1. La2VIr4Si3 (lanthanum vanadium iridium silicide) [P-4m2, No. 115]: r2SCAN shear modulus 72.9 GPa, Young's modulus 192 GPa, Poisson ratio 0.31, density 11.1 g/cm³, hydrostatic bulk modulus 172 GPa, universal anisotropy index 0.06
2. NiSeCl [Pmmn, No. 59]: r2SCAN+rVV10 shear modulus 25.2 GPa, Young's modulus 61.7 GPa, Poisson ratio 0.22, density 5.00 g/cm³, hydrostatic bulk modulus 31.1 GPa, universal anisotropy index 1.7
3. WCrMn2Fe2Al2 [P-4m2, No. 115]: r2SCAN shear modulus 59.3 GPa, Young's modulus 153 GPa, Poisson ratio 0.29, density 7.83 g/cm³, hydrostatic bulk modulus 123 GPa, universal anisotropy index 2.7
4. TbFe2Al10 [Cmcm]: r2SCAN shear modulus 76.4 GPa, Young's modulus 184 GPa, Poisson ratio 0.20, density 4.49 g/cm³, hydrostatic bulk modulus 102 GPa, universal anisotropy index 0.10
5. TiNbP (titanium niobium phosphide) [Pnma, No. 62]: r2SCAN shear modulus 103 GPa, Young's modulus 260 GPa, Poisson ratio 0.26, density 6.14 g/cm³, hydrostatic bulk modulus 183 GPa, universal anisotropy index 0.19
6. Mg-Ir-In compound Mg3Ir2In3 [P-62m, No. 189]: r2SCAN shear modulus 34.4 GPa, Young's modulus 91.2 GPa, Poisson ratio 0.33, density 8.82 g/cm³, hydrostatic bulk modulus 87.2 GPa, universal anisotropy index 0.33
7. CaNbWO6 (calcium niobium tungsten oxide) [Pc, No. 7]: r2SCAN+U shear modulus 69.3 GPa, Young's modulus 182 GPa, Poisson ratio 0.31, density 6.04 g/cm³, hydrostatic bulk modulus 159 GPa, universal anisotropy index 2.4
8. Sc5SbS4 [Immm, No. 71]: r2SCAN shear modulus 54.1 GPa, Young's modulus 136 GPa, Poisson ratio 0.26, density 4.10 g/cm³, hydrostatic bulk modulus 94.6 GPa, universal anisotropy index 1.2
9. Sr2LaAl2O7 (strontium lanthanum aluminum oxide) [I4/mmm, No. 139]: r2SCAN shear modulus 75.5 GPa, Young's modulus 195 GPa, Poisson ratio 0.29, density 5.53 g/cm³, hydrostatic bulk modulus 155 GPa, universal anisotropy index 0.10
10. strontium orthostannate (Sr2SnO4) [P4_2/ncm, No. 138]: r2SCAN shear modulus 56.8 GPa, Young's modulus 148 GPa, Poisson ratio 0.30, density 5.71 g/cm³, hydrostatic bulk modulus 122 GPa, universal anisotropy index 0.35; vs measured: Sr2SnO4 (I4/mmm): bulk modulus = 122 GPa (powder, synchrotron XRD in a diamond anvil cell)
11. La8NiCu2 [C2/m]: r2SCAN shear modulus 11.0 GPa, Young's modulus 30.2 GPa, Poisson ratio 0.37, density 6.71 g/cm³, hydrostatic bulk modulus 38.9 GPa, universal anisotropy index 2.4
12. BaFe4InO7 [P21]: r2SCAN+U shear modulus 38.4 GPa, Young's modulus 104 GPa, Poisson ratio 0.36, density 5.59 g/cm³, hydrostatic bulk modulus 121 GPa, universal anisotropy index 0.43